Computed values

At the PET-MAD-S 1.6 (machine-learned potential) level, LaCuN [P4/nmm] shows a V/N of 17 Å3/atom.
According to DFT-LDA, BaMgO2 [P3121] has a V/N of 16 Å3/atom.
At the GGA-PBEsol level, Be₆OS₅ [P31m] (under biaxial strain of -0.8% in the (0001) plane) shows a V/N of 13 Å3/atom.
At the vdW-DF3-opt1 level, CaClI [C2/m] shows a V/N of 33 Å3/atom.
At the PET-OMAD-S+D3(BJ) (machine-learned potential) level, CdZn2Se2Te [Cmc21] shows a formation energy per atom of -0.5 eV/atom.
At the r2SCAN meta-GGA level, HfZrZn2 [Fm-3m] shows a λ_e-ph of 0.102 and an electron MFP at 300 K of 18.75 nm.
According to SG4, Ge₂Pd₂Sr [I4/mmm] has a computed E_g of 0.0 eV. In experiments on it, the band gap is 0 eV (a metal, no gap).
At the HSE06 hybrid DFT level, Mo₂N₃Ta [R32] shows an average DOS within approximately ±0.4 eV of the Fermi level of 0.417 states/eV per atom, an arithmetic mean of the Voigt and Reuss shear moduli of 210.5 GPa, a polycrystalline Young's modulus (Hill) of 534.0 GPa, a max. Γ phonon freq. (computed cell) of 568.5 cm^-1, a ΔH_mix relative to MoN (P-6m2) and TaN (P-6m2) of -4.461 meV atom⁻¹ and a Hill-averaged Poisson ratio of 0.268.